According to DFT (LDA), tetragonal MoRe2O9 in P4/mmm has a volumetric mass density of 6.400 g/cm³, a nearest-neighbor distance averaged over all atoms of 1.869 Å, a unit-cell edge length a of 3.754 Å, a c-axis lattice parameter of 11.27 Å and an average nearest-neighbor distance at the 6-coordinate Re site of 1.874 Å.
According to DFT-PBEsol, chalcopyrite AlGaN2 has a volumetric mass density of 4.744 g/cm³, a nearest-neighbor distance averaged over all atoms of 1.906 Å, a unit-cell edge length a of 4.434 Å, a c-axis lattice parameter of 8.883 Å and an average nearest-neighbor distance at the 4-coordinate Ga site of 1.951 Å.
According to DFT-PBE, GaNbCGe in R3m has a volumetric mass density of 5.901 g/cm³, a nearest-neighbor distance averaged over all atoms of 2.162 Å, a unit-cell edge length a of 3.361 Å, a c-axis lattice parameter of 21.34 Å and an average nearest-neighbor distance at the 3-coordinate Nb site of 2.089 Å.
At the PBE+D3(BJ) level, hexagonal Mo2Se3Te in P-6m2 (P3m1 ordered phase, 15% dissimilar pairs) shows a volumetric mass density of 7.445 g/cm³, a nearest-neighbor distance averaged over all atoms of 2.560 Å, a unit-cell edge length a of 3.327 Å and a c-axis lattice parameter of 25.89 Å.
At the PBE+D3(BJ) level, monoclinic Mo2Nb2Se7Te in Pm shows a volumetric mass density of 6.978 g/cm³, a nearest-neighbor distance averaged over all atoms of 2.571 Å, a unit-cell edge length a of 5.844 Å, a b lattice parameter of 3.330 Å, a c-axis lattice parameter of 12.94 Å and a lattice parameter β (conventional cell) of 90.09 deg.
According to DFT (r2SCAN), hexagonal InBSi in P6_3/mmc has a volumetric mass density of 4.882 g/cm³, a nearest-neighbor distance averaged over all atoms of 2.400 Å, a unit-cell edge length a of 3.428 Å, a c-axis lattice parameter of 10.27 Å and an average nearest-neighbor distance at the 3-coordinate Si site of 1.979 Å.
According to DFT-PBE, cubic KSbP2 in Fd-3m has a volumetric mass density of 1.960 g/cm³, a nearest-neighbor distance averaged over all atoms of 3.052 Å, a unit-cell edge length a of 11.47 Å and an average nearest-neighbor distance at the 20-coordinate K site of 4.841 Å.
According to DFT (r2SCAN), tetragonal TiBaO2S in P4/mmm has a volumetric mass density of 5.120 g/cm³, a nearest-neighbor distance averaged over all atoms of 2.292 Å, a unit-cell edge length a of 4.104 Å, a c-axis lattice parameter of 4.800 Å and an average nearest-neighbor distance at the 4-coordinate Ba site of 2.902 Å.
According to DFT (LDA), ZrGeO4 in P21 has a volumetric mass density of 6.093 g/cm³, a nearest-neighbor distance averaged over all atoms of 1.894 Å, a unit-cell edge length a of 4.934 Å, a b lattice parameter of 4.810 Å, a c-axis lattice parameter of 5.246 Å and a lattice parameter β (conventional cell) of 94.06 deg.
At the DFT-PBEsol level, Cu12As4S13 tennantite (+1% (001) biaxial strain) shows a volumetric mass density of 4.810 g/cm³, a nearest-neighbor distance averaged over all atoms of 2.232 Å, a minimum first-shell distance around Cu of 2.202 Å, a d_max from Cu to its first coordination shell of 2.270 Å and an out-of-plane strain normal to (001) of -1.310 %. Experimentally, unstrained Cu12As4S13 (tetrahedrite, I-43m) has a density of 4.642 g/cm³ (298 K, X-ray diffraction).
At the PBE+D3(BJ) level, rhombohedral BiSbTe3 in R3m (R3m ordered phase, 50% dissimilar pairs) shows a volumetric mass density of 7.281 g/cm³, a nearest-neighbor distance averaged over all atoms of 3.042 Å, a unit-cell edge length a of 8.657 Å and a c-axis lattice parameter of 30.09 Å.
According to DFT-PBE, tetragonal NiPdCo2Fe2 in P4/mmm has a volumetric mass density of 8.967 g/cm³, a nearest-neighbor distance averaged over all atoms of 2.454 Å, a unit-cell edge length a of 2.879 Å, a c-axis lattice parameter of 8.817 Å and an average nearest-neighbor distance at the 14-coordinate Pd site of 2.770 Å.
According to DFT-PBEsol, Ni2In-type InCu2 has a volumetric mass density of 9.118 g/cm³, a nearest-neighbor distance averaged over all atoms of 2.570 Å, a unit-cell edge length a of 4.387 Å, a c-axis lattice parameter of 5.286 Å and a mean radius of the first coordination shell around the copper site of 2.784 Å. Experiment gives it a = 4.278, c = 5.249 Å (Ni2In type).
At the DFT-PBE level, B1 sodium bromide (+2.4% (001) biaxial strain) shows a volumetric mass density of 3.018 g/cm³, a nearest-neighbor distance averaged over all atoms of 2.977 Å, a minimum first-shell distance around Na of 2.977 Å, a d_max from Na to its first coordination shell of 3.083 Å and an out-of-plane strain normal to (001) of -1.127 %. As measured, unstrained NaBr (cubic, Fm-3m) has a density of 3.21 g/cm³ (293 K).
According to DFT-PBE, tetragonal Zn4CdTe5 in I-4m2 has a volumetric mass density of 5.455 g/cm³, a nearest-neighbor distance averaged over all atoms of 2.700 Å, a unit-cell edge length a of 4.431 Å, a c-axis lattice parameter of 31.38 Å and an average nearest-neighbor distance at the 4-coordinate Te site of 2.716 Å.
According to DFT-PBEsol, hexagonal CdKSb in P6_3mc has a volumetric mass density of 3.943 g/cm³, a nearest-neighbor distance averaged over all atoms of 3.020 Å, a unit-cell edge length a of 4.795 Å, a c-axis lattice parameter of 11.56 Å and an average nearest-neighbor distance at the 3-coordinate Cd site of 2.782 Å.
According to DFT-PBEsol, cubic magnesium arsenide (Mg3As2) in Pn-3m has a volumetric mass density of 3.160 g/cm³, a nearest-neighbor distance averaged over all atoms of 2.669 Å, a unit-cell edge length a of 6.163 Å and an average nearest-neighbor distance at the 6-coordinate As site of 2.669 Å. In the lab, it shows a = 6.1 Å (diffraction). In the lab, Mg3As2 (phase not stated) shows a density of 3.148 g/cm³ (298 K).
According to DFT-PBEsol, La3Fe2AlO9 in Cmmm has a volumetric mass density of 7.030 g/cm³, a nearest-neighbor distance averaged over all atoms of 2.039 Å, a unit-cell edge length a of 5.385 Å, a b lattice parameter of 16.16 Å, a c-axis lattice parameter of 3.797 Å and an average nearest-neighbor distance at the 12-coordinate La site of 2.690 Å.
According to DFT-PBEsol, MgCu2-type SrAl2 in Fd-3m has a volumetric mass density of 3.416 g/cm³, a nearest-neighbor distance averaged over all atoms of 3.065 Å, a unit-cell edge length a of 8.196 Å and an average nearest-neighbor distance at the 6-coordinate Al site of 2.898 Å. Measurements on SrAl2 (Fd-3m) find a = 8.325 Å. Measurements on SrAl2 (orthorhombic, Imma) find a density of 3.12 g/cm³.
At the DFT-PBE level, tetragonal Sc2O2Te in I4/mmm shows a volumetric mass density of 5.046 g/cm³, a nearest-neighbor distance averaged over all atoms of 2.342 Å, a unit-cell edge length a of 3.727 Å, a c-axis lattice parameter of 11.82 Å and an average nearest-neighbor distance at the 22-coordinate Te site of 3.504 Å.
According to DFT-PBEsol, tetragonal VRuSi4 in P4/mmm has a volumetric mass density of 5.072 g/cm³, a nearest-neighbor distance averaged over all atoms of 2.477 Å, a unit-cell edge length a of 3.496 Å, a c-axis lattice parameter of 7.080 Å and an average nearest-neighbor distance at the 8-coordinate V site of 2.499 Å.
At the rev-vdW-DF2 level, trigonal Ge2Ga2Se5 in P-3m1 shows a volumetric mass density of 5.641 g/cm³, a nearest-neighbor distance averaged over all atoms of 2.655 Å, a unit-cell edge length a of 3.835 Å, a c-axis lattice parameter of 15.71 Å and a mean radius of the first coordination shell around the selenium site of 2.729 Å.
According to DFT-PBEsol, tetragonal InZnLa6C2 in P4/mmm has a volumetric mass density of 6.354 g/cm³, a nearest-neighbor distance averaged over all atoms of 2.778 Å, a unit-cell edge length a of 5.144 Å, a c-axis lattice parameter of 10.25 Å and an average nearest-neighbor distance at the 12-coordinate Zn site of 3.617 Å.
At the DFT-PBE level, cubic In2IrLi in Fm-3m shows a volumetric mass density of 10.25 g/cm³, a nearest-neighbor distance averaged over all atoms of 2.826 Å, a unit-cell edge length a of 6.526 Å and an average nearest-neighbor distance at the 8-coordinate Ir site of 2.826 Å. In experiments on it, a = 6.464 Å (diffraction).